Computed values

compound & symmetry & system & method & atomic volume [Å³/atom] & measured \\
\hline
Ir-Ga compound IrGa & Pnma, No. 62 & - & SevenNet-l3i5 (machine-learned potential) & 15.4 & IrGa (Pm-3m): volume = 13.55 Å³/atom (diffraction) \\
tungsten oxide W₂O₅ & C2/c, No. 15 & -1% biaxial strain in the (001) plane & hybrid DFT (HSE06) & 11.5 & - \\
C2F4 & P21/c & at 6 GPa & rev-vdW-DF2 & 9.8 & - \\
indium chloride InCl & Fm3̄m, No. 225 & - & hybrid DFT (HSE06) & 33.8 & InCl (P213): volume = 29.56 Å³/atom (diffraction) \\
Pb₄Hg₄Se₂Te₃S₃ & Pm, No. 6 & - & DFT-PBEsol & 27.3 & - \\
C4H16Cl6N2Pt & Immm & at 8 GPa & rVV10 & 9.8 & - \\
lithium lanthanum ruthenium oxide LiLa₂RuO₆ & C2/m, No. 12 & -2.4% biaxial strain in the (001) plane & DFT (r2SCAN) & 11.7 & unstrained LiLa2RuO6 (P21/c): volume = 12.20 Å³/atom (diffraction) \\
barium gold silicide BaAu₂Si & P6₃/mmc, No. 194 & - & DFT (r2SCAN) & 24.7 & - \\
BaSrMgLaTe4 & P2/m & - & r²SCAN+D4+SOC & 34.7 & - \\
Ta-W-Mo-Co compound TaWMo₂Co₁₂ & P6̄m2, No. 187 & +1% biaxial strain in the (0001) plane & DFT-PBEsol & 11.3 & - \\
S & C2/c, No. 15 & at 2 GPa & rev-vdW-DF2 & 22.3 & S (Fddd) at ambient pressure: volume = 26.15 Å³/atom (293 K, diffraction) \\
NbPtTe4 & P2/m & - & rev-vdW-DF2 & 26.9 & - \\
RhPdO2 & R-3m & -2.4% uniaxial strain along [0001] & MACE-MPA-0 (machine-learned potential) & 12.5 & - \\
titanium palladium antimonide Ti₂PdSb₃ & P4̄m2, No. 115 & - & r²SCAN-L & 20.5 & - \\
CaAgTeF & P4/nmm, No. 129 & - & DFT (r2SCAN) & 20.9 & - \\
LaTiNO2 & I212121 & +2% biaxial strain in the (001) plane & DFT (r2SCAN) & 12.6 & - \\
PtPdV6Si4 & Pm & -1% uniaxial strain along [010] & PET-OMat-S (machine-learned potential) & 13.6 & - \\
calcite-type InBO₃ & - & +2% uniaxial strain along [1-100] & DFT (r2SCAN) & 10.6 & unstrained InBO3 (R-3c): volume = 10.36 Å³/atom (296 K, diffraction) \\
MoAu4Ni3 & I4/mmm & at 6 GPa & PET-OMat-S (machine-learned potential) & 14.4 & - \\
Zr-V-Au compound Zr₂VAu & P4/mmm, No. 123 & - & DFT-PBEsol & 18.3 & - \\
B2 PdIn & - & +1.5% biaxial strain in the (111) plane & DFT-PBEsol & 17.4 & - \\
Au-Cu-Bi compound Au₄CuBi₄ & I4̄2m, No. 121 & at 2 GPa & DFT (r2SCAN) & 23.6 & - \\
SnSi₂O₆ & C222, No. 21 & +2.4% biaxial strain in the (001) plane & CHGNet 0.3.0 (machine-learned potential) & 17.1 & - \\
PbRu2S6 & P-31m & at 2 GPa & SCAN+rVV10 & 18.2 & - \\
Pb4HgSe2Te3 & I4mm & - & r²SCAN+rVV10 & 31.0 & - \\
CO₂ & P4₂/mnm, No. 136 & at 1 GPa & rVV10 & 12.9 & CO2 (Pa-3) at ambient pressure: volume = 14.82 Å³/atom (150 K, diffraction) \\
gallium indium aluminum nitride GaIn₃AlN₅ & R3m, No. 160 & -1.5% uniaxial strain along [11-20] & DFT-PBEsol & 13.5 & - \\
Ba2InTe4 & P21/m & +1% biaxial strain in the (001) plane & DFT-PBEsol & 36.9 & - \\
aluminum telluride Al₂Te₃ & I4₁md, No. 109 & +1.2% uniaxial strain along [110] & hybrid DFT (HSE06) & 35.9 & - \\
SiS₂ & C2, No. 5 & - & DFT (r2SCAN) & 27.7 & SiS2 (I-42d): volume = 21.34 Å³/atom (diffraction) \\
Nb11Ru & Immm & - & SOGGA & 16.9 & - \\
Co-Cu compound CoCu & P3̄m1, No. 164 & - & PET-OMat-S (machine-learned potential) & 11.3 & - \\